Computed values

At the PET-OMAD-S+D3(BJ) (machine-learned potential) level, RhPS (P2_13) shows a V/N of 14.3 A^3/atom.

According to PET-OMat-S (machine-learned potential), Ta2MoCo5 intermetallic (Pmmm) has a V/N of 12.8 A^3/atom.

At the r2SCAN meta-GGA level, Cu8Ni4InSn3 intermetallic (I4mm) shows a V/N of 13.5 A^3/atom.

According to r2SCAN meta-GGA, CoSn4 (I41/acd) has a V/N of 22.5 A^3/atom.

At the DFT (PBEsol) level, CdHg2S3 (cadmium mercury sulfide) (Cc) shows a V/N of 25.3 A^3/atom.

According to SCAN0, Li2TlAsSeS3 (Cm) has a V/N of 23.1 A^3/atom.

At the r2SCAN meta-GGA level, Na2ZrTeO6 (R-3) shows a V/N of 12.0 A^3/atom.

According to DFT (PBEsol), TaRuNiPt intermetallic (Pmmm) has a V/N of 13.9 A^3/atom.

According to r2SCAN meta-GGA, Ca2Au3Ag intermetallic (Fmmm) has a V/N of 22.8 A^3/atom.

According to DFT (PBEsol), cesium manganese bromide (P6_3/mmc) (remark: not the ground state) has a V/N of 31.5 A^3/atom. When CsMnBr3 (P63/mmc) is measured, the volume is 32.76 Å³/atom (diffraction).

According to optPBE-vdW, CrCoPt2 intermetallic (I4/mmm) (remark: not the ground state) has a V/N of 13.8 A^3/atom. As measured, CrCoPt2 (P4/mmm) has a volume of 13.66 Å³/atom (diffraction).

According to HSE06 hybrid DFT, Si2S3O (C2) has a V/N of 20.8 A^3/atom.

At the HSE06 hybrid DFT level, ZrRu2Si2 (zirconium ruthenium silicide) (I4/mmm) shows a V/N of 15.3 A^3/atom.

According to DFT (PBEsol), Cu2HfSeS2 (P2_1/m) has a V/N of 19.6 A^3/atom.

According to PET-OMat-S (machine-learned potential), Y2Ni3Cu intermetallic (P6_3/mmc) has a V/N of 15.7 A^3/atom.

At the r²SCAN+rVV10 level, SrPb2O2Cl2 (C2/m) shows a V/N of 23.9 A^3/atom.